Computed values

formula & symmetry & case & functional & remark & result & observed \\
\hline
2H-TaS2 & P63/mmc & Hf substituting for Ta, 1 in 8 & r2SCAN+D3(BJ) & - & ΔE_sub -0.78 eV & - \\
Y3RhGa3Sn2 & P-62m & - & r2SCAN+SOC & - & density of states within about 0.2 eV of the Fermi energy 0.328 states/eV per atom & - \\
orthorhombic B2Ru & - & Al replacing Ru (Al_Ru), 1 out of 8 & r²SCAN & - & ΔE_sub 1.77 eV & - \\
ZnPS3 & R-3 & sheet, 1 layer & HSE06+D3 & - & valence band maximum below the vacuum level 6.76 eV & - \\
tetragonal C2Mn2Sr(100) slab & I4/mmm, No. 139 & film 5.3 angstroms in thickness & optPBE-vdW & - & total magnetic moment per atom 0.55 Bohr magnetons per atom & - \\
tetragonal GaPt5Zn4(101) slab & P4/mmm, No. 123 & film 8.4 angstroms in thickness & vdW-DF2 & - & density of states within about 0.2 eV of the Fermi energy 0.293 states/eV per atom & - \\
rhombohedral P2S6Ti & R3, No. 146 & two-dimensional structure, thickness 1 layer & HSE06+D3 & - & theoretical band gap 2.40 eV & - \\
ZrCu3 & P63/mmc & (0001) surface, 6.3 Å film & r²SCAN & - & theoretical band gap 0.00 eV & - \\
cubic AlCrLa6O2 & Fm-3m, No. 225 & - & r²SCAN & doubtful: two programs disagree under PBEsol & mean atomic volume 25.8 Å^3/atom & - \\
hexagonal Sb3SeZr5 & P63/mcm, No. 193 & neutral Zr vacancy (V_Zr) (5-fold site), simulation box of 36 atoms & HSE & - & density of states within about 0.4 eV of the Fermi energy 0.479 states/eV per atom & - \\
sulphotsumoite (Bi3STe2) & - & Cd replacing Bi (Cd_Bi) (next to 6 Te), 4.17% Cd doping & r2SCAN+rVV10 & - & theoretical highest occupied to lowest unoccupied eigenvalue gap 0.000 eV & - \\
inverse Heusler Mn2FeAl & F-43m & - & GGA-PBEsol & doubtful & a-axis lattice constant 5.652 Å; mass density 7.090 g/cm^3; mean NN distance 2.447 Å; separation of the closest pair of atoms 2.447 Å & - \\
Au6Ag5Ge & Immm & (001) surface, 6.1 Å film & r²SCAN & - & workfunction 4.68 eV & - \\
tetragonal FeLaSn3(100) slab & I4mm, No. 107 & film 7.0 angstroms in thickness & r²SCAN & doubtful: it includes the strain energy of another functional's geometry & surface energy σ 0.60 J m⁻² & - \\
orthorhombic Br5RbSn2 & Fmmm, No. 69 & Na replacing Rb (Na_Rb), 1 out of 4 & r²SCAN & - & theoretical largest energy gap near the Fermi level 2.611 eV; theoretical highest occupied to lowest unoccupied eigenvalue gap 2.611 eV & undoped Br5RbSn2 (I4/mcm): band gap = 3.08 eV (powder, diffuse reflectance) \\
orthorhombic AlGaSe3 & Cmc21, No. 36 & - & rVV10 & - & bulk modulus B0 38 GPa & - \\